Simulation summary

Compound & Space group & Case & Theory & Remark & Result & experiment \\
\hline
InLaMgSr & F$\bar{4}$3m & - & PET-OMat-S (machine-learned potential) & - & lowest optical phonon frequency at Γ (imaginary shown as negative) 81.24 cm⁻¹ & - \\
HfRu$_2$Zr & P4/mmm & - & DFT (PBEsol) & - & E$_f$ -0.70 eV/atom & - \\
B$_2$GeO$_6$Zn & R$\bar{3}$ & - & AFQMC & - & cohesive energy 5.627 eV/atom & - \\
YAgO2 & P63/mmc & at 4 GPa & SOGGA11-X & - & theoretical minimum direct energy gap 6.426 eV & - \\
Al$_2$AsO$_8$Ta & Cmmm & - & AM05 & - & volume 9.7 Å3/atom & - \\
C$_4$Ti$_7$V & R3m & - & DFT (PBEsol) & without LO-TO splitting & highest Γ-point phonon frequency 739 cm⁻¹ & - \\
CaGeSe$_2$ & Pm & - & SCAN+rVV10 & doubtful & directionally averaged hole effective mass (harmonic mean) 0.180 mₑ & - \\
Fe$_3$IrSc$_2$ & R$\bar{3}$m & - & DFT (r2SCAN) & - & N(E) within ~0.2 eV of E$_F$ 0.385 states/eV per atom; spin polarization near E$_F$ -19.56 %; max. atomic spin moment m$_s$ 2.752 μB & - \\
AgBaSn & P$\bar{6}$m2 & - & DFT-LDA & - & E$_f$ -0.52 eV/atom & - \\
Ba3CuN2O & P4/mmm & - & SevenNet-0 (machine-learned potential) & - & volume 22.3 Å3/atom & - \\
Rh$_2$Ta & Cmcm & biaxially strained by -1.2% in the (010) plane & HISS & - & N(E) within ~0.2 eV of E$_F$ 0.403 states/eV per atom; strain energy E$_s$ 6.139 meV/atom; average in-plane stress (tensile positive) -5.594 GPa & - \\
S & P4$_2$/mnm & - & PBEsol+D3(BJ) & doubtful: it relaxed to a cell whose proportions differ from the given one's by over 8% & N(E) within ~0.2 eV of E$_F$ 0.407 states/eV per atom; average band velocity magnitude at E$_F$ 9.053 10⁵ m/s & - \\
AgNiYZn & R3m & - & hybrid DFT (HSE06) & - & N(E) within ~0.2 eV of E$_F$ 0.467 states/eV per atom; average band velocity magnitude at E$_F$ 6.394 10⁵ m/s & - \\
Cs$_2$S$_3$TeY$_2$ & P3m1 & - & SCAN & - & directionally averaged hole effective mass (harmonic mean) 0.496 mₑ & - \\
Hg$_2$O$_7$V$_2$ & C2/m & - & DFT-LDA & doubtful: it includes the strain energy of another functional's geometry & E$_f$ -1.84 eV/atom & - \\
CrO$_2$Sn & P6$_3$/mmc & - & DFT-LDA & - & max. atomic spin moment m$_s$ 3.042 μB & - \\
ScBi2SbS6 & P1 & - & SCAN & - & theoretical minimum direct energy gap 1.963 eV & - \\
CsN$_2$P & Fd$\bar{3}$m & - & DFT (PBEsol) & without LO-TO splitting & highest Γ-point phonon frequency 1185 cm⁻¹ & - \\
Al$_2$GaN$_3$ & I$\bar{4}$m2 & -3% axial strain in the [001] direction & HSE06+BSE & - & index of refraction at 589 nm (excitons included) 2.305 & Al2GaN3 (alloy, P63mc): refractive index 2.176 (film, in the basal plane, prism coupling at 632.8 nm) \\
Rb2SiF2Cl4 & C2/m & - & WC & - & E$_f$ -2.26 eV/atom & - \\
Cl$_6$IrNaRb$_2$ & Fm$\bar{3}$m & - & DFT-LDA & - & electron effective mass 0.61 mₑ & - \\
trigonal ReTaS$_3$Te & P3m1, #156 & - & HSE06+D3(BJ) & - & lowest optical phonon frequency at Γ (imaginary shown as negative) 30.44 cm⁻¹ & - \\
C15b Cu$_5$Zr & - & - & hybrid DFT (HSE06) & doubtful: it includes the strain energy of another functional's geometry & E$_f$ -0.10 eV/atom & - \\
HfSe$_2$Te$_2$W & P$\bar{6}$m2 & cell parameters taken from VWSe$_2$Te$_2$ & hybrid DFT (HSE06) & - & N(E) within ~0.2 eV of E$_F$ 0.460 states/eV per atom & - \\
4H-Ag & - & biaxially strained by +1% in the (0001) plane & optB88-vdW & - & lowest optical phonon frequency at Γ (imaginary shown as negative) 50.82 cm⁻¹ & - \\
S$_3$Zr & P2$_1$/m & +2% axial strain in the [100] direction & DFT-LDA & - & strain energy E$_s$ 2.601 meV/atom; uniaxial stress σ (positive in tension) 2.065 GPa & - \\
Al$_4$SiSnTe$_2$ & I$\bar{4}$ & - & DFT (PBEsol) & - & E$_f$ -0.07 eV/atom & - \\
Ir$_7$Rh & Fm$\bar{3}$m & - & DFT (PBEsol) & - & N(E) within ~0.2 eV of E$_F$ 0.952 states/eV per atom; Voigt–Reuss–Hill shear modulus 237.0 GPa; isotropic Young's modulus in the Voigt–Reuss–Hill (VRH) scheme 587.9 GPa; elastic tensor component C$_{11}$ 630.2 GPa; elastic tensor component C$_{12}$ 250.5 GPa; elastic tensor component C$_{44}$ 274.9 GPa & - \\
InLa$_2$Si & P4/mmm & cell parameters taken from La$_2$InGa & DFT (r2SCAN) & - & N(E) within ~0.2 eV of E$_F$ 0.797 states/eV per atom; ħω_p (directional average) 3.756 eV; ab-plane unscreened plasma frequency 3.853 eV; free-carrier plasma energy in the c direction 3.556 eV; direction-averaged resistivity scaling figure of merit (ρ$_{0λ}$) 17.27 10⁻¹⁶ Ω m²; basal-plane ρλ 16.27 10⁻¹⁶ Ω m² & - \\
AlMgSc & Imma & - & MS2 & - & E$_f$ -0.21 eV/atom & - \\
MgO$_2$Zn & R3m & external pressure of 4 GPa & r²SCAN+D4 & without LO-TO splitting & highest Γ-point phonon frequency 582 cm⁻¹ & - \\
AlBaGeZn$_2$ & Fmm2 & - & hybrid DFT (HSE06) & - & volume 22.3 Å3/atom & - \\